Computed values

GGA-PBEsol gives 3C-SiC (F-43m) a V/N of 10 Å3/atom. Measurements on it find a volume of 10.35 Å³/atom (diffraction).
r²SCAN predicts that cubic Rb2Se (-1.2% biaxial strain in the (001) plane) has a V/N of 43 Å3/atom. As measured, unstrained Rb2Se (Fm-3m) has a volume of 42.97 Å³/atom (diffraction).
GGA-PBEsol gives body-centered cubic K (at 2 GPa) a V/N of 52 Å3/atom. When K (Im-3m) at ambient pressure is measured, the volume is 72.23 Å³/atom (78 K, diffraction).
LAK predicts that C54-TiSi2 has a V/N of 14 Å3/atom. Experiment gives it a volume of 14.14 Å³/atom (diffraction).